Calculated properties

When cubic Laves phase Ir$_2$La is calculated with vdW-DF-C09 (remark: without LO-TO splitting), the highest-frequency Γ mode without LO–TO splitting is 209 cm^-1.
When Nb2TiSnS8 in P-1 (+1.5% uniaxial strain along [001]) is calculated with rVV10 (remark: without LO-TO splitting), the highest-frequency Γ mode without LO–TO splitting is 322 cm^-1.
When ZnBr$_2$ in P-3m1, No. 164 is calculated with HSE06+D3 (remark: without LO-TO splitting), the highest-frequency Γ mode without LO–TO splitting is 196 cm^-1.
When orthorhombic NiGe (under uniaxial strain of -2% in the [001] direction) is calculated with r2SCAN (remark: without LO-TO splitting), the highest-frequency Γ mode without LO–TO splitting is 281 cm^-1.
We ran r2SCAN on Ba2AgCu in R3m (-3% biaxial strain in the (11-20) plane, other dimensions held) (remark: without LO-TO splitting) and found that its highest-frequency Γ mode without LO–TO splitting is 155 cm^-1.
When half-Heusler PtHfGe (under uniaxial strain of +3.6% in the [001] direction) is calculated with LDA (remark: without LO-TO splitting), the highest-frequency Γ mode without LO–TO splitting is 188 cm^-1.
We ran MACE-MPA-0 (machine-learned potential) on NbHfSi$_2$C$_4$ in P3m1, No. 156 ((0001) biaxial strain, ε = -1.5%) (remark: without LO-TO splitting) and found that its highest-frequency Γ mode without LO–TO splitting is 686 cm^-1.
We ran HSE06 on MgAuZn2Se4 in I-42m (+2.4% biaxial strain in the (001) plane, other dimensions held) (remark: without LO-TO splitting) and found that its highest-frequency Γ mode without LO–TO splitting is 247 cm^-1.
We ran HSE06 on Al$_3$InN$_3$As in P3m1, No. 156 (remark: without LO-TO splitting) and found that its highest-frequency Γ mode without LO–TO splitting is 727 cm^-1.
In the lab, unstrained ZnGeP2 (I-42d) shows a highest zone-centre phonon of 399 cm⁻¹ (optical phonon spectroscopy). We ran SevenNet-0 (machine-learned potential) on chalcopyrite ZnGeP$_2$ in I-42d, No. 122 ((110) biaxial strain, ε = -1%) (remark: without LO-TO splitting) and found that its highest-frequency Γ mode without LO–TO splitting is 311 cm^-1.
We ran HSE06 on Ag2CdGeS3Se in Cm (remark: without LO-TO splitting) and found that its highest-frequency Γ mode without LO–TO splitting is 375 cm^-1.
We ran r2SCAN on ZnAl2SiP4 in I-42m (on the lattice of ZnGa2SiP4) (remark: without LO-TO splitting) and found that its highest-frequency Γ mode without LO–TO splitting is 482 cm^-1.
We ran HSE06 on AgPt$_2$Ta in I4/mmm, No. 139 (remark: without LO-TO splitting) and found that its highest-frequency Γ mode without LO–TO splitting is 191 cm^-1.
We ran PET-MAD-S 1.6 (machine-learned potential) on cubic ZnO$_2$ (remark: without LO-TO splitting) and found that its highest-frequency Γ mode without LO–TO splitting is 880 cm^-1.
We ran HSE06 on ScNbRu4 in F-43m (on the lattice of ScNbCo4) (remark: without LO-TO splitting) and found that its highest-frequency Γ mode without LO–TO splitting is 469 cm^-1.
When BiGaBa$_2$O$_6$ in Fm-3m, No. 225 is calculated with r2SCAN (remark: without LO-TO splitting), the highest-frequency Γ mode without LO–TO splitting is 673 cm^-1.
We ran r2SCAN on AlGaAsSb in Pmm2, No. 25 (at 1.5 GPa) (remark: without LO-TO splitting) and found that its highest-frequency Γ mode without LO–TO splitting is 358 cm^-1.
We ran optB88-vdW on Sn$_2$AgNi$_2$Pd in Cmmm, No. 65 ((100) biaxial strain, ε = +2.4%) (remark: without LO-TO splitting) and found that its highest-frequency Γ mode without LO–TO splitting is 219 cm^-1.
When Ag$_3$Pt in Pm-3m, No. 221 (under uniaxial strain of +2% in the [111] direction) is calculated with HSEsol (remark: doubtful: differences from other cells or methods may come from unequal k-meshes, smearings or other settings; without LO-TO splitting), the highest-frequency Γ mode without LO–TO splitting is 185 cm^-1.
When LaEuPo2 in P4/mmm (+1.5% shear strain between [001] and [100]) is calculated with r2SCAN (remark: without LO-TO splitting), the highest-frequency Γ mode without LO–TO splitting is 123 cm^-1.
We ran HSE06 on PtPdSi4 in P4/mmm (remark: without LO-TO splitting) and found that its highest-frequency Γ mode without LO–TO splitting is 406 cm^-1.
When Al$_2$InN$_3$ in P3m1, No. 156 ((10-10) biaxial strain, ε = +0.75%) is calculated with r2SCAN (remark: without LO-TO splitting), the highest-frequency Γ mode without LO–TO splitting is 833 cm^-1.
We ran PET-OMat-S (machine-learned potential) on CdZnBa$_4$ in Cmmm, No. 65 (-4.5% (001) biaxial strain, out-of-plane dimension fixed) (remark: without LO-TO splitting) and found that its highest-frequency Γ mode without LO–TO splitting is 104 cm^-1.
When GeHf$_2$Te$_3$ in P-3m1, No. 164 is calculated with PBEsol (remark: without LO-TO splitting), the highest-frequency Γ mode without LO–TO splitting is 176 cm^-1.
We ran r2SCAN on ScYN$_2$ in Pmmn, No. 59 (+1.5% (001) biaxial strain, out-of-plane dimension fixed) (remark: without LO-TO splitting) and found that its highest-frequency Γ mode without LO–TO splitting is 575 cm^-1.
We ran PBEsol on Nb$_3$Mo$_5$ in P4/mmm, No. 123 (remark: without LO-TO splitting) and found that its highest-frequency Γ mode without LO–TO splitting is 264 cm^-1.
We ran SevenNet-l3i5 (machine-learned potential) on AuAgLa$_4$Mg$_6$ in Fmm2, No. 42 (remark: doubtful: it relaxed to a cell whose proportions differ from the given one's by over 8%; without LO-TO splitting) and found that its highest-frequency Γ mode without LO–TO splitting is 222 cm^-1.
When BaVNiSb2 in I-4m2 is calculated with PBEsol (remark: without LO-TO splitting), the highest-frequency Γ mode without LO–TO splitting is 275 cm^-1.
When GaAgSc$_2$ in P4/mmm, No. 123 is calculated with PET-OMAD-S (machine-learned potential) (remark: without LO-TO splitting), the highest-frequency Γ mode without LO–TO splitting is 231 cm^-1.
When Sc$_4$Se$_3$SCl$_4$ in Fmm2, No. 42 ((001) biaxial strain, ε = +2%) is calculated with rVV10 (remark: without LO-TO splitting), the highest-frequency Γ mode without LO–TO splitting is 302 cm^-1.
We ran PET-OMat-S (machine-learned potential) on In$_3$Zr$_5$ in Cmmm, No. 65 (remark: without LO-TO splitting) and found that its highest-frequency Γ mode without LO–TO splitting is 184 cm^-1.
We ran PBEsol on Pt$_2$EuSrGe$_6$ in Amm2, No. 38 (remark: without LO-TO splitting) and found that its highest-frequency Γ mode without LO–TO splitting is 253 cm^-1.